compound	symmetry	method	remark	result	experiment
trigonal PdPt3Sn4	No. 164	r2SCAN	-	formation enthalpy -0.58 eV atom⁻¹	-
monoclinic Mg5Cd7Sn12As24	No. 5	r2SCANh	-	formation enthalpy -0.30 eV atom⁻¹	-
Sm2MnInO6	P21/c	r2SCAN+U	4f moments left out; the magnetic order is undecided	net magnetization 0.40 μB per atom	-
rhombohedral Y4HfN5	No. 166	r2SCAN	-	compression modulus 188 GPa	-
Bi14SnTcAs8S12	P3m1	r2SCAN	-	volume per atom 26.8 A^3/atom	-
monoclinic KTe4	No. 14	r2SCAN	-	density 4.66 g/cc; energy relative to the most stable decomposition products 21 meV atom⁻¹; cohesive energy (E_coh) 2.41 eV atom⁻¹	-
orthorhombic K4MgWN4	No. 23	HSE06	-	calculated band-gap energy 3.00 eV	-
triclinic RbAg7Al7MoF32(010) slab	No. 1	r2SCAN	-	E_surf 0.58 J m-2	-
CuTiVS4	Pmma	r2SCAN	the magnetic order is undecided	net magnetization 0.28 μB per atom	-
orthorhombic TlAgF2(101) slab	No. 62	r2SCAN	-	IP 5.25 eV	-
monoclinic Cs3Bi2(PO4)3	No. 15	HSE06	-	calculated direct gap Eg^dir 4.93 eV; calculated Eg^SOC 4.14 eV	-
cubic IrF3(301) slab	No. 204	r2SCAN+rVV10	may be polar	E_surf 0.93 J m-2	-
tetragonal Y2BiO2	No. 139	r2SCAN	-	formation enthalpy -2.94 eV atom⁻¹	-
cubic Cs2RbCuF6	No. 225	PET-OMat corrected by r2SCAN+U, by classical dynamics	an upper limit	base-10 logarithm of the fluorine tracer diffusion coefficient (or its upper limit) in the pristine crystal at 800 K from molecular dynamics using a DFT-corrected interatomic potential -8.50 cm²/s; log F-ion conductivity (or upper bound) of the defect-free crystal at 800 K -3.67 log₁₀ of S/cm	-
orthorhombic BiBO3	No. 19	r2SCAN	-	volume per atom 13.0 A^3/atom	BiBO3 (P21/c): volume 13.07 Å³/atom (diffraction)
cubic NaAc3GeTe3	No. 214	the study of doping limits (r2SCAN+rVV10, against HSE06's band edges)	-	E_pin(p-type) − E_VBM 0.73 eV; depth of the n-type pinning level below the bottom of the conduction band -0.85 eV	-
tetragonal Na3Mg2Nb9Ru2	No. 123	r2SCAN	-	weighted surface energy of the Wulff shape 0.60 J m-2; percentage of total facet area from the dominant form in the equilibrium morphology 72 %; flatness of the crystal's equilibrium form 4.95; elongation of the equilibrium crystal habit 1; ECS sphericity 0.61; energy of formation of a 5 nm nanocrystal 0.088 eV atom⁻¹	-
trigonal LiTa2N3	No. 151	r2SCAN	-	density 11.48 g/cc; energy relative to the most stable decomposition products 38 meV atom⁻¹; cohesive energy (E_coh) 6.62 eV atom⁻¹; DOS(EF) 0.19 per eV per atom	-
orthorhombic CaNiSn	No. 62	r2SCAN	-	compression modulus 72 GPa	-
rhombohedral Bi6IrO12	No. 148	r2SCAN	-	modulus of elasticity in shear 26 GPa; tensile modulus 71 GPa	-
PbIn16Se7S16	C2	HSEsol	-	net magnetization 0.00 μB per atom	-
orthorhombic Na3AlTe3	No. 62	r2SCAN+rVV10	-	net magnetization 0.00 μB per atom	-
tetragonal HfPt5Al2	No. 139	r2SCAN	-	modulus of elasticity in shear 96 GPa; tensile modulus 253 GPa	-
rhombohedral CoNiSi2	No. 146	r2SCAN	-	density 6.70 g/cc; energy relative to the most stable decomposition products 33 meV atom⁻¹; cohesive energy (E_coh) 5.12 eV atom⁻¹; DOS(EF) 0.37 per eV per atom	-
monoclinic CaFe5O9	No. 14	r2SCAN+U	-	density 4.85 g/cc; energy relative to the most stable decomposition products 55 meV atom⁻¹	-
tetragonal Ca2InThTe4(100) slab	No. 139	r2SCAN	-	Ead (intact CH4, r2SCAN) -0.20 eV	-
trigonal Li3Ag14GaBr18	No. 157	r2SCAN+D4	-	formation enthalpy -0.59 eV atom⁻¹	-
CsRbCuAs	Pmn21	r2SCAN	-	volume per atom 36.2 A^3/atom	-
ferroelectric KH2PO4	-	HSE06	-	calculated direct gap Eg^dir 7.42 eV	KH2PO4 (I-42d): band gap 6.95 eV (298 K)
orthorhombic Sc4Si3Te	No. 63	r2SCAN+rVV10	-	volume per atom 19.8 A^3/atom	-
Ba3FeSi2O8	C2/m	r2SCAN	-	maximum local moment m_max 3.39 μB; Js 0.00 T	-
monoclinic Ca2Pt(OH)2S2	No. 12	r2SCAN	-	density 4.24 g/cc; energy relative to the most stable decomposition products 97 meV atom⁻¹; cohesive energy (E_coh) 4.59 eV atom⁻¹	-